Computed values

formula  space group  case  functional  remark  result  experimental value
trigonal ScInGaN3  P3m1  -  SCAN0  -  calculated minimum direct band gap 3.852 eV  -
ScInN2  P-4m2  -  SevenNet-l3i5 (machine-learned potential)  -  ΔHf -0.79 eV per atom  -
orthorhombic SrCaPt2Mg  Imm2  -  DFT (r2SCAN)  -  lowest Γ-point phonon frequency excluding acoustic modes (imaginary reported as negative) 81.78 cm-1  -
stannite Cu2MnSnS4  I-42m  +1% biaxial strain parallel to (110)  DFT (PBEsol)  without LO-TO splitting  ω_max(Γ) 324 cm-1  -
hexagonal Ti3SnN2  P63/mmc  -  hybrid DFT (HSE06)  -  DOS near EF (about ±0.4 eV) 0.417 states/eV per atom  -
orthorhombic SrVNO2  Ima2  -  mBEEF  -  average electron effective mass 0.89 m₀  -
tetragonal W2IrRh  P4/mmm  -  optB88-vdW  -  volume per atom 15.1 Å^3/atom  -
monoclinic MgCu2SiO3Se  Cm  -  DFT (PBEsol)  -  lowest Γ-point phonon frequency excluding acoustic modes (imaginary reported as negative) 36.07 cm-1  -
tetragonal HfPd6Cd  P4/mmm  -  DFT (r2SCAN)  -  ΔHf -0.62 eV per atom  -
hexagonal Sb2Te  -  +2% biaxial strain parallel to (0001)  r2SCAN+D3(BJ)  without LO-TO splitting  ω_max(Γ) 168 cm-1  Sb2Te (P-3m1): highest zone-centre phonon 162 cm⁻¹ (film, Raman at room temperature)
trigonal Hf2TaSe3Te3  P3m1  -4.5% biaxial strain parallel to (0001)  optB88-vdW  -  strain energy per atom 44.87 meV/atom; average of the two in-plane principal stresses (tension taken as positive) -6.120 GPa  -
rhombohedral Ga3B2P3Sb2  R3m  -0.5% biaxial strain parallel to (0001)  DFT (r2SCAN)  -  lowest Γ-point phonon frequency excluding acoustic modes (imaginary reported as negative) 42.09 cm-1  -